Simulation summary

cubic spinel zinc gallate | PBEsol+D3(BJ) | theoretical E_gap: 2.47 eV
Ba3Ti2SnO9 (P-3m1) | r2SCAN | enthalpy of formation: -3.09 eV atom⁻¹
CdAlSiN3 (P21) | r²SCAN+rVV10 | average electron effective mass: 0.35 m₀
orthorhombic TaCs3S2Po2 (Fmm2, orthorhombic) | PBEsol | total (electronic + ionic) dielectric constant: 7.6
tetragonal Sn2Ta (I4/mcm, tetragonal) | r2SCAN | enthalpy of formation: 0.04 eV atom⁻¹
trigonal AgCu2Ru3 (P3m1, trigonal) | MACE-MPA-0 (machine-learned potential) | incompressibility: 178 GPa
tetragonal ordered Zr0.5Ti0.5GeSb (P4mm, tetragonal) | r2SCAN | phonon resistivity ρ_ph perpendicular to c at room temperature: 19.66 micro-ohm cm | phonon-limited resistivity along the c axis at room temperature: 77.98 micro-ohm cm | e-ph coupling constant: 0.362 | conduction-electron mean free path at room temperature: 7.797 nm
calcium titanate-type magnesium aluminate, +2.25% [100] uniaxial strain | r2SCAN | volume per atom: 8.7 Å3/atom [measured: unstrained MgAl2O4 (Fd-3m): volume = 9.87 Å³/atom (diffraction)]
tetragonal ordered ZnSe0.25S0.5Te0.25 (I-4, tetragonal), +2% equibiaxial strain in (100), other strain components zero | r2SCAN | E_strained − E_unstrained: 7.801 meV/atom | mean biaxial stress (tension positive): 2.670 GPa
LiAlSi2O6 (C222) | PBEsol | min. optical phonon freq. at Γ (imag. as negative): -39.80 cm⁻¹
tetragonal ScY2Mg3 (P4/mmm, tetragonal) | PET-OMAD-S (machine-learned potential) | modulus of rigidity (Hill average): 22.08 GPa | E_VRH: 56.47 GPa | second-order elastic constant C11: 53.21 GPa | second-order elastic constant C12: 36.85 GPa | second-order elastic constant C13: 37.49 GPa | second-order elastic constant C33: 53.00 GPa
Cu3AuZn4 (P4/mmm) | PBEsol | incompressibility: 138 GPa
orthorhombic TaB (tantalum monoboride) (Cmcm, orthorhombic), ε_biax = +1.6% in the (001) plane | r2SCAN | unit cell dimension a: 3.329 Å | unit-cell edge length b: 8.825 Å | lattice constant c: 3.126 Å | mass per unit volume: 13.87 g/cm³ | mean nearest-neighbour (NN) spacing: 2.140 Å | shortest Ta–neighbor distance in the first coordination shell: 2.408 Å [measured: TaB (Cmcm): a = 3.279, b = 8.67, c = 3.155 Å (polycrystal, X-ray diffraction, on the paper's own axes); unstrained TaB (Cmcm): density = 14.28 g/cm³]
trigonal ordered In0.25Al0.75Sb0.25As0.75 (P3m1, trigonal), +3% equibiaxial strain in (10-10), other strain components zero | PBEsol (remark: without LO-TO splitting) | ω_max(Γ): 335 cm⁻¹
Ga3AlAs2Sb2 (Pmm2) | r²SCAN+rVV10 | theoretical E_gap: 0.44 eV
monoclinic ZrSrAs2O8 (C2/m, monoclinic) | MACE-MPA-0 (machine-learned potential) | enthalpy of formation: -2.32 eV atom⁻¹
orthorhombic WNbB2 (Pmc2_1, orthorhombic) | HSE06 | enthalpy of formation: -0.67 eV atom⁻¹
orthorhombic Zn2OS (Pmmn, orthorhombic) | PBEsol | hole conductivity effective mass (directional harmonic mean): 0.560 m₀ | maximum phonon frequency at Γ (simulation cell): 512.8 cm⁻¹
orthorhombic SiC (silicon carbide) (Imm2, orthorhombic), pressurized to 10 GPa | vdW-DF2 | volume per atom: 11.1 Å3/atom [measured: SiC (24-layer polytype, R3m) at ambient pressure: volume = 10.37 Å³/atom (diffraction)]
tetragonal Sn2Hf (I4/mcm, tetragonal) | r2SCAN | unit cell dimension a: 7.170 Å | lattice constant c: 6.043 Å | mass per unit volume: 8.893 g/cm³ | mean nearest-neighbour (NN) spacing: 2.994 Å | mean nearest-neighbour (NN) distance of hafnium for a coordination number of 10: 3.000 Å
AuCd-type PtMo | PBEsol | volume per atom: 14.9 Å3/atom
SrCoSi6 (P4/mmm), on the lattice of SrCoAl6 | r2SCAN (remark: doubtful: a control may not isolate what it is meant to, or may not be quite as described) | density of states within about 0.2 eV of the Fermi energy: 0.284 states/eV per atom
triclinic ICl3 (iodine trichloride) (P-1, triclinic), pressurized to 4 GPa | HSE06+D3 | volume per atom: 25.4 Å3/atom [measured: ICl3 (P-1) at ambient pressure: volume = 29.24 Å³/atom (123 K, diffraction)]
tetragonal AuPdSrSi2 (I-4m2, tetragonal), -1.2% [110] uniaxial strain | rev-vdW-DF2 | volume per atom: 19.1 Å3/atom
orthorhombic In3SbP2As2 (Amm2, orthorhombic) | PBEsol (remark: without LO-TO splitting) | ω_max(Γ): 291 cm⁻¹
trigonal SrBa2Te3 (P-3m1, trigonal) | PBEsol | min. optical phonon freq. at Γ (imag. as negative): 56.78 cm⁻¹ | lattice thermal conductivity (κ_xx + κ_yy + κ_zz)/3 at room temperature: 5.490 W/m-K | κ_L perpendicular to c at room temperature: 5.460 W/m-K | κ_ph ∥ c at room temperature: 5.550 W/m-K | directionally averaged lattice thermal conductivity at room temperature without isotope scattering: 5.622 W/m-K
rhombohedral ordered Ba0.5Sr0.5HfO3 (R3, rhombohedral), pressurized to 2.5 GPa | r2SCAN | total (electronic + ionic) dielectric constant: 12.5
orthorhombic GaLaTe2 (Pmc2_1, orthorhombic) | PET-OMat-S (machine-learned potential) | enthalpy of formation: -1.13 eV atom⁻¹
TaW2Mo2 (I4/mmm) | BEEF-vdW | volume per atom: 16.5 Å3/atom
monoclinic SnCaNa2STe3 (Cm, monoclinic), ε_biax = +1% in the (100) plane | PBEsol | min. optical phonon freq. at Γ (imag. as negative): 26.85 cm⁻¹
double perovskite barium indium tantalate | HSE06 | mass per unit volume: 7.769 g/cm³ | mean nearest-neighbour (NN) spacing: 2.192 Å | unit cell dimension a: 8.290 Å | mean bond length between the In site and its 6 nearest neighbours: 2.160 Å [measured: a = 8.281 Å]
tetragonal Zn2Ag2Y (I4/mmm, tetragonal), ε_biax = +1.2% in the (110) plane | HSE06 | density of states within about 0.2 eV of the Fermi energy: 0.452 states/eV per atom | E_strained − E_unstrained: 2.625 meV/atom | mean biaxial stress (tension positive): 1.675 GPa